LuO(OH) [P21/m] was studied in DFT (r2SCAN), where its shear modulus equals 68 GPa and its Young's modulus equals 172 GPa.

Pb6Nb5Se16 (lead niobium selenide) [Cm] (no spin) was studied in r2SCAN+rVV10, where its energy of formation equals -0.8 eV per atom.

K2PbOTe [P-1] was studied in DFT (r2SCAN), where its density equals 4.11 g/cm³, its energy above competing phases equals 60 meV/atom and its cohesive energy equals 3.09 eV/atom.

Ni6As5Te3 [P-3m1] was studied in DFT (r2SCAN), where its net moment equals 0.0 μB per atom.

Within G0W0 with spin-orbit coupling, SrGa2O4 (strontium gallium oxide) [Pnma] is found to have a calculated band gap of 5.2 eV. In the lab, SrGa2O4 (phase not stated) shows an optical gap of 4.7 eV (optical absorption).

YIrTe4 [Pnma] was studied in r2SCAN+rVV10, where its volume equals 29 Å³ per atom.

Within G0W0@r2SCAN (with r2SCAN's spin-orbit coupling added), Y2Sc2O4(OH)2Se [R-3m] is found to have a calculated least direct gap by G0W0 with spin-orbit coupling of 3.13 eV and a calculated excess of the least direct gap over the band gap by G0W0 with spin-orbit coupling of 0.00 eV.

Within r2SCAN+rVV10, the (310) face of Bi4Mg3Te9 (bismuth magnesium telluride) [C2/m] is found to have a surface energy of 0.4 J/m².

Within DFT (r2SCAN), Na2ZnNiO4 (sodium zinc nickel oxide) [P2/m] is found to have a bulk modulus of 128 GPa.

Mn2FeH6 (manganese iron hydride) [Fm-3m] was studied in DFT (r2SCAN), where its bulk modulus equals 94 GPa.

Within r2SCAN+rVV10, CaGa2Te4 (calcium gallium telluride) [Cccm] (elements: metals) (remark: another defect is cheaper) is found to have an energy of the cheapest swap of two unlike atoms of 2.94 eV.

Ag2HgSnSe3S [Cm] was studied in r2SCAN+rVV10, where its net moment equals 0.0 μB per atom.

Within DFT (r2SCAN), CsGaSe2 [C2/c] is found to have a net moment of 0.0 μB per atom.

Li2TeO4 [P21/c] was studied in r2SCAN+rVV10, where its mean electron mass equals 0.72 electron masses.

MgZnGeSeBrCl3 [Pm] was studied in DFT (r2SCAN), where its volume equals 27 Å³ per atom.

intermetallic Zr3Ni [Pnma] was studied in DFT (r2SCAN), where its energy of formation equals -0.2 eV per atom.

The (11-23) surface of LiBa3SbO6 [R-3c] was studied in DFT (r2SCAN) (remark: may be polar), where its surface energy equals 0.9 J/m².

Y3NiSb3 (yttrium nickel antimonide) [P3m1] was studied in DFT (r2SCAN), where its energy of formation equals -1.2 eV per atom.

NbPd [Pnma] was studied in DFT-LDA, where its energy of formation equals -0.2 eV per atom.

TiTa5Re10N24 (titanium tantalum rhenium nitride) [C2/m] (rich: N) was studied in DFT (PBEsol), where its surface energy of the lowest termination of the easiest face at the N-rich limit equals 0.81 J/m² and its work function of the lowest termination of the easiest face at the N-rich limit equals 7.17 eV.

RbF (rubidium fluoride) [Pm-3m] was studied in r2SCAN+rVV10, where its bulk modulus equals 41 GPa. Experimentally, RbF (NaCl structure, Fm-3m) has a bulk modulus of 27.1 GPa.

Within hybrid DFT (HSE06), SnO2 (tin oxide) [Pbca] is found to have a volume of 13 Å³ per atom. In experiments on SnO2 (P42/mnm), the volume is 11.92 Å³/atom (diffraction).

The (11-1) face of Cs3InO3 (cesium indium oxide) [C2/m] was studied in DFT (r2SCAN) (remark: on (11−1), next to Cs and O), where its energy of H2's fragments side by side in r2SCAN equals -0.54 eV.

Within DFT (r2SCAN), LuHgHf2N2 (lutetium mercury hafnium nitride) [P63/mmc] is found to have a net moment of 0.0 μB per atom.